r2SCAN predicts that Cu2HgSnS4 [I-42m] (+1% uniaxial strain along [110]) has a computed energy band gap of 0.00 eV. In the lab, unstrained Cu2HgSnS4 (I-42m) shows a band gap of 0.83 eV (powder, UV/Vis/NIR diffuse reflectance).
HSE06 gives Ca2 Hg1 N1 Sb1 [P4/mmm, #123] a formation energy per atom of -0.61 eV atom⁻¹.
LDA (VWN) predicts that Ag1 K1 Se1 [P4/nmm, #129] has a computed minimum direct band gap of 0.240 eV.
MS1 gives Cr1 Ta3 [P4/mmm, #123] (under biaxial strain of -2% in the (100) plane) a computed energy band gap of 0.00 eV.